DFT results

formula	symmetry	system	functional	remark	result	lab value
monoclinic Ga<sub>2</sub>AlLi<sub>3</sub>O<sub>6</sub>	Cm	-	r2SCAN	-	maximum zone-centre vibrational frequency of the computational cell 875.8 cm⁻¹; ΔE<sub>mix</sub> vs. R3m LiAlO<sub>2</sub> and R3m LiGaO<sub>2</sub> -2.216 meV/atom	-
As2O3	C2	sheet, 1 layer	HSE06+D3	-	avg. NN distance r<sub>NN</sub> 1.776 angstrom; distance between the outermost atomic planes 1.620 angstrom; unit-cell edge length a 4.555 angstrom; b-axis length 8.589 angstrom	-
tetragonal InZnLa<sub>2</sub> (1 1 0)	P4/mmm	10.6 Å slab	r2SCAN+SOC	doubtful: the cells may differ in a second way, such as a distortion that only some of them made, so their differences needn't come from the stated change	surface energy γ 0.81 J/m2	-
trigonal Zn<sub>7</sub>MgS<sub>4</sub>Se<sub>4</sub>	P3m1	-	r2SCAN	-	unit-cell edge length a 3.928 angstrom; c-axis length 25.79 angstrom	-
trigonal Ca<sub>4</sub>Sr<sub>2</sub>Ba (11-20)	P3m1	6.0 Å slab	HSE06	-	density of states N(E) averaged over approximately E<sub>F</sub> ± 0.2 eV 1.255 states/eV per atom	-
trigonal Zn<sub>2</sub>Sc<sub>2</sub>O<sub>5</sub> (10-10)	P-3m1	11.0 Å slab	optPBE-vdW	doubtful: it includes the strain energy of another functional's geometry	surface energy γ 1.34 J/m2	-
orthorhombic GaSBr	Pmn2<sub>1</sub>	atomically thin sheet, 1L nanosheet	HSE06+D3	-	theoretical E<sub>g</sub> 3.69 eV	-
CoPdNi3	R3m	-	MACE-MPA-0 (machine-learned potential)	-	Hill-averaged shear modulus G<sub>H</sub> 90.66 GPa; E<sub>Hill</sub> 236.2 GPa; stiffness matrix element C11 341.3 GPa; stiffness matrix element C12 149.4 GPa; stiffness matrix element C13 114.3 GPa; stiffness matrix element C33 355.1 GPa	-
rhombohedral Al<sub>9</sub>Pd<sub>5</sub>Ag	R3	-	r2SCAN	-	density of states N(E) averaged over approximately E<sub>F</sub> ± 0.4 eV 0.206 states/eV per atom; ΔE<sub>mix</sub> vs. P-3m1 Ag<sub>2</sub>Al<sub>3</sub> and P-3m1 Pd<sub>2</sub>Al<sub>3</sub> -18.92 meV/atom	-
hashemite (barium chromate(VI))	-	-	r2SCAN	-	theoretical E<sub>g</sub> (direct) 3.261 eV	optical gap = 2.63 eV (at an unstated temperature)
Ruddlesden-Popper distrontium titanate	-	Y dopant on a Sr site (Y<sub>Sr</sub>), site fraction 1/10	HSE06	-	theoretical occupied-unoccupied gap 0.000 eV	-
monoclinic WSTe	Pm	atomically thin sheet, 1L nanosheet	rVV10	-	m<sub>e</sub>* 0.40 m₀	-